{"formula": "LiNi4Sb", "sg": "F-43m", "xc": "GGA-PBEsol", "formation energy from the elements [eV atom⁻¹]": -0.11}
{"formula": "Hg3Zn2Te5", "sg": "R3m", "xc": "r²SCAN", "remark": "doubtful", "average lattice thermal conductivity at 300 K [W/mK]": 1.005, "c-axis κ_lat at 300 K [W/mK]": 0.572, "Tr(κL)/3 at 300 K with zero isotopic mass variance [W/mK]": 1.014}
{"formula": "trigonal Pb₂SiGe₃", "sg": "#156", "xc": "r²SCAN", "wavenumber of the lowest-lying optical phonon at the Brillouin zone centre (negative if imaginary) [cm-1]": 30.04}
{"formula": "tetragonal CdHg₂MgTe₄", "sg": "#82", "xc": "MACE-MPA-0 (machine-learned potential)", "bulk modulus [GPa]": 35}
{"formula": "monoclinic Pb₃Ge₃S₂Se₂Te₂", "sg": "#8", "xc": "r²SCAN", "computed energy band gap [eV]": 0.99}
{"formula": "trigonal WTiSi₃C₅", "sg": "#156", "xc": "PBEsol+SOC", "remark": "doubtful: the cell's symmetry or starting geometry may have kept it from a lower structure", "density of states N(E) averaged over approximately EF ± 0.2 eV [states/eV per atom]": 0.318}
{"formula": "tetragonal CuHg₂AlS₄", "sg": "#121", "xc": "HSE06", "volume [A^3/atom]": 22.1}
{"formula": "trigonal PdAuNiSn₂", "sg": "#156", "xc": "GGA-PBEsol", "volume [A^3/atom]": 18.0}
{"formula": "tetragonal osmium tetraoxide", "sg": "#121", "case": "at 6 GPa", "xc": "DSH", "computed minimum direct energy gap [eV]": 5.971}
{"formula": "tetragonal Nb₅Ni", "sg": "#123", "xc": "r²SCAN", "volume [A^3/atom]": 16.8, "experiment": "Nb5Ni (Fd-3m): volume = 16.44 Å³/atom (diffraction)"}
{"formula": "trigonal Hf₂PtS₅Se", "sg": "#156", "case": "+1% uniaxial strain along [1-100]", "xc": "HSE06+D3(BJ)", "volume [A^3/atom]": 20.4}
{"formula": "hexagonal PdCu₃", "sg": "#194", "xc": "GGA-PBEsol", "volume [A^3/atom]": 12.2, "experiment": "PdCu3 (P4/mmm): volume = 12.50 Å³/atom (diffraction)"}